Within r2SCAN+rVV10, monoclinic Na4MgSi2Te6 (C2, monoclinic) is found to have a gap slope with pressure of -9.8 meV/GPa, a calculated gap slope with log volume of 0.25 eV, a calculated least direct gap slope with log volume of 0.27 eV and a hydrostatic bulk modulus of 25.9 GPa.

Within r²SCAN, Ba8PtSi2O14 (C2/m) is found to have a gap slope with pressure of 13.3 meV/GPa, a calculated gap slope with log volume of -1.07 eV, a calculated least direct gap slope with log volume of -1.19 eV and a hydrostatic bulk modulus of 80.8 GPa.

orthorhombic Ga5P3Te2S (Pmm2, orthorhombic) was studied in r²SCAN, where its gap slope with pressure equals 22.0 meV/GPa, its calculated gap slope with log volume equals -1.31 eV and its hydrostatic bulk modulus equals 59.4 GPa.

triclinic PdB2S4O16 (P-1, triclinic) was studied in r2SCAN+rVV10, where its gap slope with pressure equals -3.3 meV/GPa, its calculated gap slope with log volume equals 0.08 eV, its calculated least direct gap slope with log volume equals 0.11 eV and its hydrostatic bulk modulus equals 22.5 GPa.

triclinic Al8Ta6O27F (P1, triclinic) was studied in r²SCAN, where its gap slope with pressure equals 5.8 meV/GPa, its calculated gap slope with log volume equals -1.24 eV and its hydrostatic bulk modulus equals 212 GPa.

Sr4V2O9 (P-3c1) was studied in r²SCAN, where its gap slope with pressure equals 28.1 meV/GPa, its calculated gap slope with log volume equals -2.76 eV, its calculated least direct gap slope with log volume equals -2.28 eV and its hydrostatic bulk modulus equals 98.2 GPa.

cubic Lu2CdS4 (Fd-3m, cubic) was studied in r²SCAN, where its gap slope with pressure equals -18.1 meV/GPa, its calculated gap slope with log volume equals 1.30 eV, its calculated least direct gap slope with log volume equals 1.30 eV and its hydrostatic bulk modulus equals 71.6 GPa.

rhombohedral Sb2Te2Se (R3m, rhombohedral) was studied in r2SCAN+rVV10, where its gap slope with pressure equals -148 meV/GPa, its calculated gap slope with log volume equals 4.57 eV, its calculated least direct gap slope with log volume equals 2.62 eV and its hydrostatic bulk modulus equals 30.8 GPa. In experiments on Sb2Te2Se (R-3m), the bulk modulus is 44 GPa (powder, high-pressure X-ray diffraction).

Within r2SCAN+U, orthorhombic KZrVF7 (Pnna, orthorhombic) is found to have a gap slope with pressure of -42.2 meV/GPa, a calculated gap slope with log volume of 1.66 eV, a calculated least direct gap slope with log volume of 1.69 eV, a log moment slope with log volume of 0.00 and a hydrostatic bulk modulus of 39.3 GPa.

Within r2SCAN+rVV10, orthorhombic ordered In2Se0.5S2.5 (Pmmn, orthorhombic) is found to have a gap slope with pressure of 30.6 meV/GPa, a calculated gap slope with log volume of -1.65 eV, a calculated least direct gap slope with log volume of -1.65 eV and a hydrostatic bulk modulus of 54.1 GPa.

Within r2SCAN+rVV10, triclinic C14H20N6NiS4 (P-1, triclinic) is found to have a gap slope with pressure of -40.1 meV/GPa, a calculated gap slope with log volume of 0.46 eV, a calculated least direct gap slope with log volume of 0.58 eV and a hydrostatic bulk modulus of 11.4 GPa.

tetragonal Ca4BiSbS (I4mm, tetragonal) was studied in r2SCAN+rVV10, where its gap slope with pressure equals -30.8 meV/GPa, its calculated gap slope with log volume equals 1.31 eV, its calculated least direct gap slope with log volume equals 2.10 eV and its hydrostatic bulk modulus equals 42.6 GPa.

anorthite (CaAl2Si2O8) (P-1, triclinic) was studied in r²SCAN, where its gap slope with pressure equals 55.0 meV/GPa, its calculated gap slope with log volume equals -4.79 eV, its calculated least direct gap slope with log volume equals -4.79 eV and its hydrostatic bulk modulus equals 86.9 GPa. Experiment gives it a bulk modulus of 84.2 GPa (anorthite, 298 K, adiabatic, Voigt-Reuss-Hill average).

triclinic C7H8BrCuNO (P-1, triclinic) was studied in r2SCAN+rVV10, where its gap slope with pressure equals -35.6 meV/GPa, its calculated gap slope with log volume equals 0.47 eV, its calculated least direct gap slope with log volume equals 0.46 eV and its hydrostatic bulk modulus equals 13.3 GPa.

Within r²SCAN, cubic Sr2GaRuO6 (Fm-3m, cubic) is found to have a gap slope with pressure of -7.1 meV/GPa, a calculated gap slope with log volume of 1.28 eV, a calculated least direct gap slope with log volume of 0.75 eV, a log moment slope with log volume of 0.16 and a hydrostatic bulk modulus of 179 GPa.

FeIn2Te3Se (P1) was studied in r2SCAN+rVV10, where its gap slope with pressure equals -18.2 meV/GPa, its calculated gap slope with log volume equals 0.55 eV, its calculated least direct gap slope with log volume equals -0.03 eV, its log moment slope with log volume equals 0.11 and its hydrostatic bulk modulus equals 30.0 GPa.

monoclinic SrSc2O4 (C2/c, monoclinic) was studied in r²SCAN, where its gap slope with pressure equals 1.8 meV/GPa, its calculated gap slope with log volume equals -0.24 eV, its calculated least direct gap slope with log volume equals 0.14 eV and its hydrostatic bulk modulus equals 134 GPa.

monoclinic CdZn2Te3 (Cc, monoclinic) was studied in r2SCAN+rVV10, where its gap slope with pressure equals 89.0 meV/GPa, its calculated gap slope with log volume equals -4.34 eV, its calculated least direct gap slope with log volume equals -4.34 eV and its hydrostatic bulk modulus equals 48.8 GPa.

Within r2SCAN+rVV10, C13H15NO3 (P-1) is found to have a gap slope with pressure of -78.6 meV/GPa, a calculated gap slope with log volume of 0.92 eV, a calculated least direct gap slope with log volume of 0.92 eV and a hydrostatic bulk modulus of 11.8 GPa.

Ba2Pt3O8 (C2/m) was studied in r²SCAN, where its gap slope with pressure equals 10.9 meV/GPa, its calculated gap slope with log volume equals -1.24 eV, its calculated least direct gap slope with log volume equals -1.61 eV and its hydrostatic bulk modulus equals 114 GPa.

Within r²SCAN, hexagonal Ca6MnN5 (P6_3/mcm, hexagonal) is found to have a gap slope with pressure of 4.3 meV/GPa, a calculated gap slope with log volume of -0.36 eV, a calculated least direct gap slope with log volume of -0.36 eV, a log moment slope with log volume of 0.36 and a hydrostatic bulk modulus of 83.9 GPa.

Within r2SCAN+rVV10, monoclinic CsSbCl6 (C2/c, monoclinic) is found to have a gap slope with pressure of 38.0 meV/GPa, a calculated gap slope with log volume of -0.52 eV, a calculated least direct gap slope with log volume of -0.52 eV and a hydrostatic bulk modulus of 13.6 GPa.

CaZn2As2 (P-3m1) was studied in r²SCAN, where its gap slope with pressure equals 38.8 meV/GPa, its calculated gap slope with log volume equals -2.52 eV, its calculated least direct gap slope with log volume equals -2.52 eV and its hydrostatic bulk modulus equals 65.1 GPa.

monoclinic VSbSe4 (C2/m, monoclinic) was studied in r2SCAN+rVV10, where its gap slope with pressure equals -176 meV/GPa, its calculated gap slope with log volume equals 4.90 eV, its calculated least direct gap slope with log volume equals 4.47 eV, its log moment slope with log volume equals 0.24 and its hydrostatic bulk modulus equals 27.8 GPa.

monoclinic Mg2HgTe3 (Cc, monoclinic) was studied in r2SCAN+rVV10, where its gap slope with pressure equals 93.6 meV/GPa, its calculated gap slope with log volume equals -3.73 eV, its calculated least direct gap slope with log volume equals -3.73 eV and its hydrostatic bulk modulus equals 39.8 GPa.

double perovskite La2MgZrO6 was studied in r²SCAN, where its gap slope with pressure equals 6.5 meV/GPa, its calculated gap slope with log volume equals -0.96 eV, its calculated least direct gap slope with log volume equals -0.85 eV and its hydrostatic bulk modulus equals 148 GPa.

rhombohedral ZnNiFe4O8 (R3m, rhombohedral) was studied in r2SCAN+U, where its gap slope with pressure equals -18.5 meV/GPa, its calculated gap slope with log volume equals 3.40 eV, its calculated least direct gap slope with log volume equals 1.70 eV, its log moment slope with log volume equals 0.06 and its hydrostatic bulk modulus equals 184 GPa.

Ba5Nb2O10 (Cmc21) was studied in r²SCAN, where its gap slope with pressure equals -52.9 meV/GPa, its calculated gap slope with log volume equals 3.66 eV, its calculated least direct gap slope with log volume equals 3.10 eV and its hydrostatic bulk modulus equals 69.2 GPa.

Within r²SCAN, monoclinic Sm2SCl4 (C2/c, monoclinic) (remark: 4f levels left out) is found to have a gap slope with pressure of 3.7 meV/GPa, a calculated gap slope with log volume of -0.19 eV, a calculated least direct gap slope with log volume of -0.30 eV and a hydrostatic bulk modulus of 52.5 GPa.

rhombohedral MgCrTi(PO4)3 (R3c, rhombohedral) was studied in r2SCAN+U, where its gap slope with pressure equals -3.5 meV/GPa, its calculated gap slope with log volume equals 0.50 eV, its calculated least direct gap slope with log volume equals 0.20 eV, its log moment slope with log volume equals 0.07 and its hydrostatic bulk modulus equals 140 GPa.

Within r²SCAN, ilmenite NaBiO3 (R-3) is found to have a gap slope with pressure of 34.9 meV/GPa, a calculated gap slope with log volume of -2.10 eV, a calculated least direct gap slope with log volume of -2.50 eV and a hydrostatic bulk modulus of 60.1 GPa.

Within r2SCAN+rVV10, RaAu2F12 (P-4m2) is found to have a gap slope with pressure of -119 meV/GPa, a calculated gap slope with log volume of 2.11 eV, a calculated least direct gap slope with log volume of 2.11 eV and a hydrostatic bulk modulus of 17.8 GPa.